Simulation summary

Compound & Space group & System & Functional & Result & measured \\
\hline
C₁₀H₁₀O₄Te₂ & No. 2 & - & rVV10 & reciprocal of the direction-averaged inverse hole effective mass 1.140 m0 & - \\
wurtzite HgS & P63mc & - & PBEsol & volume 25.5 Å³ per atom & HgS (F-43m): volume 25.05 Å³/atom (diffraction) \\
cubic lanthanum gallium oxide & - & - & HSE06 & length of lattice vector a 3.873 Å; density 7.333 g/cm^3; average nearest-neighbor distance 2.097 Å & LaGaO3 (perovskite, Pnma): density 7.208 g/cm³ (from unit-cell volume) \\
Co9AgCu2 & P-1 & -0.5% biaxial strain in the (001) plane & MACE-MPA-0 (machine-learned potential) & volume 11.7 Å³ per atom & - \\
Fe3 Mn3 Ni1 Pd1 & No. 63 & under 4.5 GPa & PBEsol & magnetic moment per atom 1.97 μB/atom & - \\
As5 Ba1 Co6 Ni3 & No. 194 & - & PBE & E_f -0.36 eV per atom & - \\
C5 Nb1 Zr5 & No. 12 & uniaxially strained by +1.5% along [001], zero transverse strain & r2SCAN & N(E) within ~0.4 eV of E_F 0.317 states/eV per atom; elastic strain energy 3.792 meV atom⁻¹; σ (uniaxial, tension positive) 5.793 GPa & - \\
MoN (molybdenum mononitride) & No. 62 & uniaxial strain ∥ [001]: -0.8% & r2SCAN & maximum distance from Mo to its first-shell neighbors 2.219 Å; average strain perpendicular to the loading direction 0.184 % & - \\